[MACE-MPA-0 (machine-learned potential)] Pt₃FeZr₂ (R3̄m): volume per atom = 17.1 Å3/atom
[LAK] Al₂InAs₃ (P3m1): volume per atom = 25.6 Å3/atom
[CHGNet 0.3.0 (machine-learned potential)] ordered Sn₀.₅Si₀.₅O₂ (Cmmm): volume per atom = 10.2 Å3/atom
[PBE] carborundum (P3m1): volume per atom = 10.7 Å3/atom [experiment: SiC (R3m): volume 10.34 Å³/atom (diffraction)]
[CHGNet 0.3.0 (machine-learned potential)] Ti₂LuNaO₆ (Amm2): volume per atom = 12.0 Å3/atom
[PBEsol] SnHfSe₄ (Cmmm): volume per atom = 26.3 Å3/atom
[SevenNet-l3i5 (machine-learned potential)] AlScY₂O₆ (P6̄m2), at 9 GPa: volume per atom = 12.4 Å3/atom
[PET-OMAD-S (machine-learned potential)] Al2PAs (R3m): volume per atom = 21.6 Å3/atom
[r2SCAN+rVV10] FeTiSr₂O₆ (P4/mmm): volume per atom = 11.5 Å3/atom
[PBE] strontium tin oxide (R3̄): volume per atom = 15.6 Å3/atom [experiment: SrSnO3 (Pnma): volume 13.13 Å³/atom (diffraction)]
[r2SCAN] AlIrRuTi (P4mm): volume per atom = 14.0 Å3/atom
[PBE+U] SnMnNa₂O₄ (Pmn2₁): volume per atom = 15.8 Å3/atom
[PET-OMat-S (machine-learned potential)] SnGeSb₂Te₅ (Cm), -1% uniaxial strain along [001]: volume per atom = 33.4 Å3/atom
[PET-OMAD-S+D3(BJ) (machine-learned potential)] SnGeS2Se2 (Pm), +2.4% uniaxial strain along [001]: volume per atom = 20.9 Å3/atom
[rigid-ion Morse (force field)] BaCaTi2O6 (P4mm) (remark: doubtful: it relaxed to a cell whose proportions differ from the given one's by over 8%): volume per atom = 12.1 Å3/atom
[LDA] NiCo₂ (P4/nmm): volume per atom = 10.0 Å3/atom